Computed values

| Crystal | Symmetry | Case | Functional | Remark | Result | experimental value |
|---|---|---|---|---|---|---|
| orthorhombic SnAu | Cmmm | - | PET-MAD-S 1.6 (machine-learned potential) | doubtful | G_VRH 3.66 GPa; Young's modulus (Voigt–Reuss–Hill average) 10.82 GPa; Hill-averaged Poisson ratio 0.477; longitudinal wave speed cL in a polycrystal 2.621 km/s; polycrystalline shear wave velocity 0.549 km/s; Debye temperature from elastic constants 67.12 K | SnAu (hexagonal, P63/mmc): Poisson's ratio = 0.3 (resonance); SnAu (δ, P63/mmc): Young's modulus = 87 GPa (bulk specimen, nanoindentation) |
| Pt2Cu3 | R-3m | on the lattice of Co2Cu3 | HSE12s | - | calculated band gap 0.00 eV | - |